| formula | symmetry | functional | cell volume per atom [Å^3/atom] | experiment |
|---|---|---|---|---|
| Mo2NiPt8 | C2/m | r2SCAN | 14.9 | - |
| Tl3Pm2TmSe6 | C2/m | r²SCAN+rVV10 | 29.2 | - |
| Ni5SbSe2 | I4/mmm | r²SCAN+rVV10 | 15.2 | - |
| ZrTaTe4 | P-3m1 | r²SCAN+rVV10 | 28.9 | - |
| Tl2BiCuCl6 | I4mm | r²SCAN+rVV10 | 27.0 | - |
| SrMg5Zn3 | Cmcm | r2SCAN | 23.4 | - |
| Tl2Sr3I8 | C2/m | r²SCAN+rVV10 | 47.9 | - |
| Pu(TeO3)2 | P21/c | r2SCAN | 15.3 | volume = 14.92 Å³/atom (diffraction) |
| Gd5Ga3 | P4/ncc | r2SCAN | 26.4 | volume = 26.46 Å³/atom (diffraction) |
| La4IrGe3 | Pmm2 | r2SCAN | 26.3 | - |
| HfZr2IrAu2In3 | Amm2 | r2SCAN | 20.1 | - |
| V2MoRu3 | P4/mmm | r2SCAN | 13.8 | - |
| Li2CrS3 | C2/c | r2SCAN | 15.8 | - |
| LaCuOS | P4/nmm | r2SCAN | 16.9 | volume = 17.00 Å³/atom (diffraction) |
| HfIn | P4/mmm | r2SCAN | 21.3 | - |
| MnRh6SiAs3 | P-6m2 | r2SCAN | 14.7 | - |
| CmTeF | P4/nmm | r2SCAN | 22.1 | - |
| orthorhombic Li2Te2O5 | - | r2SCAN | 14.4 | volume = 14.24 Å³/atom (diffraction) |
| CaYAg6 | C2/m | r2SCAN | 20.2 | - |
| Dy3Fe2Si3 | Cmcm | r2SCAN | 18.7 | - |
| CaAgZn | Ima2 | r2SCAN | 21.7 | - |
| NbNiSi | Pnma | r2SCAN | 13.4 | - |
| ScZr2Co | Pnma | r2SCAN | 20.2 | - |
| CaSn4Se6 | P1 | r²SCAN+rVV10 | 28.5 | - |